Calculated properties

Compound; Space group; Case; Method; Remark; Result; lab value
MoWP2I2; Pmc2_1; under uniaxial strain of +2% in the [001] direction, other dimensions fixed; r2SCAN+rVV10; -; N(E) within ~0.4 eV of EF 0.552 states/eV per atom; -
Al2AgCo; P4/mmm; -; r²SCAN; -; atomic volume 13.8 Å³ per atom; -
perovskite potassium zinc fluoride; -; uniaxial strain ∥ [001]: -1.5%; HSE06@PBE; -; calculated minimum vertical band gap 7.936 eV; -
MoWGe2Si2; C2/m; -; GGA-PBEsol; -; atomic volume 14.1 Å³ per atom; -
CoCdO2; P4/mmm; -; rev-vdW-DF2; -; formation energy from the elements -0.90 eV per atom; -
ordered SnS1.25Se0.75; Pm; ordered, space group Pm, 54% unlike pairs; HSEsol; -; calculated minimum vertical band gap 1.428 eV; SnS1.25Se0.75 (alloy, P-3m1): optical gap 1.71 eV (300 K, piezoreflectance)
Hf6O; P-31c; (0001) biaxial strain, ε = +1%; r²SCAN; -; atomic volume 19.7 Å³ per atom; -
PdPtSi2; Pmn2_1; (100) biaxial strain, ε = +1.6%; MACE-MPA-0 (machine-learned potential); -; atomic volume 15.1 Å³ per atom; -
bulk Janus 3R-MoSSe; -; (0001) biaxial strain, ε = -2%; HSE06@PBE; -; calculated band gap 1.19 eV; MoSSe (Janus 1H monolayer, P3m1): optical gap 1.75 eV (monolayer, 77 K, photoluminescence)
YSc2InN4; Cmme; -; GGA-PBEsol; -; "ρ_calc 5.885 g/cc; mean nearest-neighbor separation 2.261 Å; a 6.568 Å; cell parameter along the b axis 9.188 Å; lattice constant c 6.541 Å"; -
Ni6CoPt; R-3m; -; GGA-PBEsol; -; "a 3.981 Å; lattice constant c 19.52 Å; ρ_calc 11.27 g/cc; mean nearest-neighbor separation 2.375 Å"; -
MgLiH2; P4/mmm; using the LiZnH2 cell parameters; vdW-DF; -; "N(E) within ~0.2 eV of EF 0.207 states/eV per atom; ⟨vF⟩ 6.492 10⁵ m/s"; -
AlInCo4Fe2; R-3m; -; GGA-PBE; -; largest single-site spin moment (m_max) 2.774 μB; -
MoSiC2; R3m; -; GGA-PBE; -; "a 3.112 Å; lattice constant c 16.76 Å; ρ_calc 5.249 g/cc; mean nearest-neighbor separation 1.936 Å"; -
NiPtSi2; Pm; applied [100]–[010] shear of +4.5%; r²SCAN; -; "N(E) within ~0.4 eV of EF 0.280 states/eV per atom; E_strained − E_unstrained 7.970 meV per atom; shearing stress (τ) 4.113 GPa"; -
Pb2Sn2S2TeSe; Pmm2; +1% biaxial strain in the (001) plane; LDA; -; calculated band gap 0.00 eV; -
CuBiSCl2; Cmcm; -2% uniaxial strain along [100]; LDA; -; CBM effective mass 0.41 m₀; -
strontium selenogallate; Cccm; (010) biaxial strain, ε = +2.4%; GGA-PBEsol; -; CBM effective mass 0.38 m₀; -
4H-zinc sulfide; P6_3mc; (0001) biaxial strain, ε = -0.8%; HSE03; -; calculated minimum vertical band gap 3.298 eV; unstrained ZnS (4H, P63mc): band gap 3.85 eV
Cu2InGaO4; P2/m; -; HSE06+D3(BJ); -; calculated band gap 2.00 eV; -
NbTaS3Se; P3m1; +1.6% (0001) biaxial strain, out-of-plane dimension fixed; GGA-PBEsol; -; N(E) within ~0.2 eV of EF 0.851 states/eV per atom; -
Pd2PtCoSi4; Pm; uniaxial strain ∥ [001]: +0.75%; MACE-MPA-0 (machine-learned potential); -; "E_strained − E_unstrained 0.348 meV per atom; uniaxial tensile stress (negative in compression) 1.062 GPa"; -
NiPtCoRu; Pmmm; -; GGA-PBE; doubtful; atomic volume 13.0 Å³ per atom; -
AlGaAsSb; P3m1; (0001) biaxial strain, ε = -2%; GGA-PBEsol; -; "E_strained − E_unstrained 9.684 meV per atom; mean biaxial stress (tension positive) -3.022 GPa"; -